{"formula": "GeSi₂", "sg": "I4₁/amd", "xc": "r²SCAN+rVV10", "atomic volume [Å³/atom]": 21}
{"formula": "CuSnSb₂", "sg": "I4̄2d", "xc": "r²SCAN+SOC", "density of states within about 0.2 eV of the Fermi energy [states/eV per atom]": 0.492}
{"formula": "Nb₁₄PtSn", "sg": "Cmmm", "case": "zirconium atom occupying a niobium lattice site (site 6 of 6), 7.14% Zr", "xc": "r²SCAN-L", "density of states within about 0.4 eV of the Fermi energy [states/eV per atom]": 1.076}
{"formula": "Co₃Al₄(0001) surface", "sg": "R3̄m", "case": "12.8 Å film", "xc": "r2SCAN", "E_vac − EF [eV]": 4.5}
{"formula": "HfScZr₆Sb₄P₄", "sg": "Cm", "xc": "rev-vdW-DF2", "density of states within about 0.4 eV of the Fermi energy [states/eV per atom]": 0.401}
{"formula": "Y₂CuNi₃Ge₄", "sg": "P4̄m2", "xc": "HSE06", "density of states within about 0.4 eV of the Fermi energy [states/eV per atom]": 0.317}
{"formula": "La₃CoSn", "sg": "Pm3̄m", "case": "copper atom occupying a cobalt lattice site, 1 in 8", "xc": "r2SCAN", "density of states within about 0.4 eV of the Fermi energy [states/eV per atom]": 0.660}
{"formula": "SrZnO₂ (strontium zinc oxide)", "sg": "R3̄m", "case": "sulfur atom occupying an oxygen lattice site, 1 in 14", "lab value": "SrZnO2 (Pnma): band gap = 3.95 eV (nanostructure, optical absorption edge)", "xc": "EV93", "calculated largest gap near EF [eV]": 2.776, "calculated energy of the lowest unoccupied state relative to the highest occupied state [eV]": 2.776}
{"formula": "MgMoF₅", "sg": "C2/c", "case": "neutral magnesium-on-molybdenum antisite, 28-atom cell", "xc": "PBEsol", "remark": "not the ground state", "total magnetization of the cell [Bohr magnetons]": 8, "largest atomic spin magnetic moment [Bohr magnetons]": 1.761}
{"formula": "cubic double perovskite strontium aluminum tantalate", "case": "gallium atom occupying a tantalum lattice site, 1 in 4", "xc": "PBEsol", "remark": "doubtful: the moment doesn't fit the electron count, so bands are partly filled on this k-mesh", "total magnetization of the cell [Bohr magnetons]": 1.215, "largest atomic spin magnetic moment [Bohr magnetons]": 0.100}
{"formula": "In4GaTe3Se2", "sg": "Cm", "case": "neutral Te vacancy (site 2 of 3), 30-atom cell", "xc": "r2SCAN", "density of states within about 0.4 eV of the Fermi energy [states/eV per atom]": 0.328}
{"formula": "Sc₃Ga₄Ge₂(101̄0) surface", "sg": "P6̄2m", "case": "17.8 Å film", "xc": "LDA", "density of states within about 0.2 eV of the Fermi energy [states/eV per atom]": 0.559}